Computed values

Be3CdSe3Te (space group R3m, No. 160) by DFT-r2SCAN => calculated min. direct gap 2.167 eV
Ag2SrBaP2 (space group P-3m1, No. 164) by CAM-B3LYP => calculated min. direct gap 3.432 eV
BeZnTe2 (space group Pmc21) by GW (G₀W₀@r2SCAN) => calculated min. direct gap 3.014 eV
2H-stannic sulfide (space group P-3m1, No. 164) by HSE06+D3(BJ) => calculated min. direct gap 2.880 eV; vs measured: smallest direct gap = 2.88 eV (CdI2 type (C6), direct transition, optical absorption)
RhKS2 (space group R-3m, No. 166) by DFT-HSE06 => calculated min. direct gap 1.014 eV
Cu2Mg2Ca3As4 (space group P-3m1, No. 164) by rev-vdW-DF2 => calculated min. direct gap 0.536 eV
beta-tellurium(VI) oxide, +1% uniaxial strain along [0001] by DFT (LDA) => calculated min. direct gap 1.191 eV
barium hexafluorohafnate (BaHfF6) (space group R-3m, No. 166) by DFT-r2SCAN => calculated min. direct gap 7.835 eV
SnCdAg2Se2Te2 (space group Fmm2, No. 42) by DFT-HSE06 => calculated min. direct gap 0.379 eV
GaInS2Se (space group Cm, No. 8), +0.75% biaxial strain in the (001) plane by DFT-HSE06 => calculated min. direct gap 1.462 eV, energy relative to the unstrained structure 0.568 meV atom⁻¹, average in-plane stress (tensile positive) 0.468 GPa
Ba4SeTe3 (space group Cmmm) by HISS => calculated min. direct gap 2.499 eV
ordered Mg0.5Zn0.5O (space group P-4m2, No. 115), +2% biaxial strain in the (001) plane by vdW-DF-C09 => calculated min. direct gap 1.773 eV; vs measured: Mg0.5Zn0.5O (alloy, P63mc): band gap = 4.5 eV (film)